Simulation summary

According to HSE, InSbO4 (Cmcm) has a ρ of 5.658 g/cm³, an average nearest-neighbor distance of 1.902 angstrom, an a of 5.845 angstrom, a b lattice parameter of 8.819 angstrom, a lattice parameter c of 6.845 angstrom and an average of the 4 shortest interatomic distances from the Sb site of 1.873 angstrom. As measured, InSbO4 (tetragonal, P42/mnm) has a density of 6.89 g/cm³ (calculated from lattice parameters). According to r²SCAN, TiVGe (Ima2) has a ρ of 6.339 g/cm³, an average nearest-neighbor distance of 2.556 angstrom, an a of 5.054 angstrom, a b lattice parameter of 5.980 angstrom, a lattice parameter c of 5.945 angstrom and an average of the 5 shortest interatomic distances from the V site of 2.572 angstrom. At the r²SCAN level, aluminum silver sulfide (Al₅AgS₈) (F4̄3m) shows a ρ of 3.199 g/cm³, an average nearest-neighbor distance of 2.344 angstrom, an a of 10.12 angstrom and an average distance from the Al site to its first coordination shell of 2.420 angstrom. Measurements on Ag0.5Al2.5S4 (alloy, spinel, Fd-3m) find a density of 3.26 g/cm³ (X-ray density). According to r²SCAN, TiMo₇ intermetallic (P4/mmm) has a ρ of 9.572 g/cm³, an average nearest-neighbor distance of 2.724 angstrom, an a of 4.448 angstrom, a lattice parameter c of 6.309 angstrom and an average of the 8 shortest interatomic distances from the Ti site of 2.732 angstrom. At the r²SCAN level, Cs2CaMgSb2 (P-4m2) shows a ρ of 3.965 g/cm³, an average nearest-neighbor distance of 3.376 angstrom, an a of 5.183 angstrom, a lattice parameter c of 8.942 angstrom and an average of the 4 shortest interatomic distances from the Sb site of 3.071 angstrom. According to r²SCAN, magnesium hafnium oxide (MgHfO₃) (Cmcm) has a ρ of 7.529 g/cm³, an average nearest-neighbor distance of 2.065 angstrom, an a of 3.026 angstrom, a b lattice parameter of 9.707 angstrom, a lattice parameter c of 7.532 angstrom and a mean separation ⟨d⟩ between magnesium and its 8 closest neighbors of 2.352 angstrom. According to HSE, silver aluminum sulfide (AgAlS₂) (P4₂/m) has a ρ of 2.675 g/cm³, an average nearest-neighbor distance of 2.301 angstrom, an a of 6.467 angstrom, a lattice parameter c of 5.907 angstrom and an average of the 3 shortest interatomic distances from the S site of 2.311 angstrom. In the lab, AgAlS2 (chalcopyrite, I-42d) shows a density of 3.94 g/cm³. According to r²SCAN, PdAl2 (I4/mmm) has a ρ of 5.964 g/cm³, an average nearest-neighbor distance of 2.650 angstrom, an a of 3.316 angstrom, a lattice parameter c of 8.120 angstrom and a minimum distance from Pd to any other atom of 2.689 angstrom. At the r²SCAN level, Zn4SSe2Te (Pmm2) shows a ρ of 5.174 g/cm³, an average nearest-neighbor distance of 2.422 angstrom, an a of 4.042 angstrom, a b lattice parameter of 8.097 angstrom, a lattice parameter c of 5.679 angstrom and a mean separation ⟨d⟩ between zinc and its 4 closest neighbors of 2.475 angstrom. At the HSE level, HgIn₂Te₂Se₂ (P2) shows a ρ of 6.070 g/cm³, an average nearest-neighbor distance of 2.684 angstrom, an a of 6.106 angstrom, a b lattice parameter of 5.988 angstrom, a lattice parameter c of 6.315 angstrom and a ∠(a, c) of the conventional cell of 92.29 deg. According to r²SCAN, vacancy-ordered double perovskite Rb₂SnCl₆ has a ρ of 3.164 g/cm³, an average nearest-neighbor distance of 2.704 angstrom, an a of 10.18 angstrom and an average of the 6 shortest interatomic distances from the Sn site of 2.448 angstrom. Measurements on Rb2SnCl6 (Fm-3m) find a = 10.14 Å (powder X-ray diffraction). At the GGA-PBEsol level, iron oxide (FeO) (P4₂/mmc) (remark: not the ground state) shows a ρ of 6.133 g/cm³, an average nearest-neighbor distance of 1.887 angstrom, an a of 2.736 angstrom, a lattice parameter c of 5.198 angstrom and an average of the 4 shortest interatomic distances from the Fe site of 1.887 angstrom. As measured, FeO (cubic, Fm-3m) has a density of 6 g/cm³ (298 K). At the r²SCAN level, ZrPd₄Pt₄ intermetallic (Cm) shows a ρ of 15.40 g/cm³, an average nearest-neighbor distance of 2.789 angstrom, an a of 11.87 angstrom, a b lattice parameter of 3.969 angstrom, a lattice parameter c of 8.392 angstrom and a ∠(a, c) of the conventional cell of 134.9 deg. At the r²SCAN level, francium sodium chloride (Fr₂Na₃Cl₅) (C2/m) shows a ρ of 3.690 g/cm³, an average nearest-neighbor distance of 2.907 angstrom, an a of 15.45 angstrom, a b lattice parameter of 4.490 angstrom, a lattice parameter c of 10.93 angstrom and a ∠(a, c) of the conventional cell of 124.7 deg. According to r²SCAN, TiSiO₄ (P2/c) has a ρ of 4.353 g/cm³, an average nearest-neighbor distance of 1.790 angstrom, an a of 4.354 angstrom, a b lattice parameter of 5.231 angstrom, a lattice parameter c of 4.692 angstrom and a ∠(a, c) of the conventional cell of 92.35 deg. At the rVV10 level, Pb₃Zn₃TeSe₅ (Cm) shows a ρ of 6.061 g/cm³, an average nearest-neighbor distance of 2.648 angstrom, an a of 7.178 angstrom, a b lattice parameter of 12.43 angstrom, a lattice parameter c of 8.561 angstrom and a ∠(a, c) of the conventional cell of 105.9 deg. At the r²SCAN level, Mn₂OsC₆As₆ (P3̄1m) shows a ρ of 4.136 g/cm³, an average nearest-neighbor distance of 1.871 angstrom, an a of 7.431 angstrom, a lattice parameter c of 6.898 angstrom and an average of the 6 shortest interatomic distances from the Os site of 1.996 angstrom. At the r²SCAN level, cesium ruthenium chloride (Cs₂RuCl₆) (Fm3̄m) shows a ρ of 3.534 g/cm³, an average nearest-neighbor distance of 2.632 angstrom, an a of 10.29 angstrom and an average nearest-neighbor distance for chlorine atoms of 2.343 angstrom. At the r²SCAN level, barium calcium gallium oxide (BaCa₅Ga₂O₂) (I4/mmm) shows a ρ of 3.631 g/cm³, an average nearest-neighbor distance of 2.618 angstrom, an a of 6.735 angstrom, a lattice parameter c of 10.27 angstrom, a mean separation ⟨d⟩ between calcium and its 2 closest neighbors of 2.393 angstrom and a mean separation ⟨d⟩ between barium and its 2 closest neighbors of 2.708 angstrom. According to r²SCAN, MgSnCu₄ intermetallic (F4̄3m) has a ρ of 7.726 g/cm³, an average nearest-neighbor distance of 2.607 angstrom, an a of 6.990 angstrom and an average of the 16 shortest interatomic distances from the Sn site of 2.931 angstrom. In experiments on it, a = 7.044 Å (cubic, ordered Cu2Mg (C15) type, X-ray diffraction). According to r²SCAN, Ti₂GeO (R3m) has a ρ of 6.018 g/cm³, an average nearest-neighbor distance of 2.303 angstrom, an a of 2.869 angstrom, a lattice parameter c of 21.41 angstrom and an average of the 6 shortest interatomic distances from the Ge site of 2.733 angstrom. According to r²SCAN, Ca₄O₃S (I4̄2m) (at 12 GPa) has a ρ of 3.213 g/cm³, an average nearest-neighbor distance of 2.245 angstrom and an average of the 3 shortest interatomic distances from the Ca site of 2.203 angstrom. At the r²SCAN level, InGa5B2N8 (R3m) shows a ρ of 5.895 g/cm³, an average nearest-neighbor distance of 1.806 angstrom, an a of 3.091 angstrom, a lattice parameter c of 61.00 angstrom and an average distance from the N site to its first coordination shell of 1.897 angstrom. At the GGA-PBEsol level, B₂PSb (C2/m) shows a ρ of 5.752 g/cm³, an average nearest-neighbor distance of 2.251 angstrom, an a of 5.625 angstrom, a b lattice parameter of 3.243 angstrom, a lattice parameter c of 5.820 angstrom and a ∠(a, c) of the conventional cell of 108.5 deg. According to r²SCAN, PtRu₃ intermetallic (Pm3̄m) has a ρ of 14.88 g/cm³, an average nearest-neighbor distance of 2.699 angstrom, an a of 3.817 angstrom and an average of the 12 shortest interatomic distances from the Ru site of 2.699 angstrom. According to r²SCAN, V₅Sn intermetallic (Cmmm) has a ρ of 7.154 g/cm³, an average nearest-neighbor distance of 2.551 angstrom, an a of 4.346 angstrom, a b lattice parameter of 12.48 angstrom, a lattice parameter c of 3.196 angstrom and an average of the 14 shortest interatomic distances from the Sn site of 2.872 angstrom. According to r²SCAN, ZrSn2Ga (I4/mmm) has a ρ of 7.664 g/cm³, an average nearest-neighbor distance of 3.019 angstrom, an a of 4.270 angstrom, a lattice parameter c of 9.468 angstrom and an average of the 12 shortest interatomic distances from the Sn site of 3.132 angstrom. According to r²SCAN, SrScCuTe3 (Cmcm) has a ρ of 5.695 g/cm³, an average nearest-neighbor distance of 2.794 angstrom, an a of 4.264 angstrom, a b lattice parameter of 14.39 angstrom, a lattice parameter c of 11.00 angstrom and an average of the 10 shortest interatomic distances from the Sr site of 3.533 angstrom. At the HSE level, aluminum sulfide (Al₂S₃) (I4₁md) shows a ρ of 2.064 g/cm³, an average nearest-neighbor distance of 2.230 angstrom, an a of 6.743 angstrom, a lattice parameter c of 10.62 angstrom and a mean separation ⟨d⟩ between aluminum and its 4 closest neighbors of 2.272 angstrom. Experimentally, Al2S3 (hexagonal, P63mc) has a density of 2.37 g/cm³. At the r²SCAN level, Ra3Sr3Te2O4 (P-1) shows a ρ of 5.637 g/cm³, an average nearest-neighbor distance of 2.587 angstrom, an a of 6.531 angstrom, a b lattice parameter of 7.165 angstrom, a lattice parameter c of 8.351 angstrom and an average of the 6 shortest interatomic distances from the Te site of 3.621 angstrom. According to r²SCAN, cubic perovskite BaNbO₃ (Pm3̄m) has a ρ of 6.707 g/cm³, an average nearest-neighbor distance of 2.219 angstrom, an a of 4.099 angstrom and an average of the 12 shortest interatomic distances from the Ba site of 2.899 angstrom. Experimentally, it has a = 4.085 Å (perovskite, first of two samples, powder diffraction). At the r2SCAN+D3(BJ) level, Sc₂InSbTe₆ (Cm) shows a ρ of 5.788 g/cm³, an average nearest-neighbor distance of 2.891 angstrom, an a of 20.69 angstrom, a b lattice parameter of 4.156 angstrom, a lattice parameter c of 7.363 angstrom and a ∠(a, c) of the conventional cell of 98.39 deg.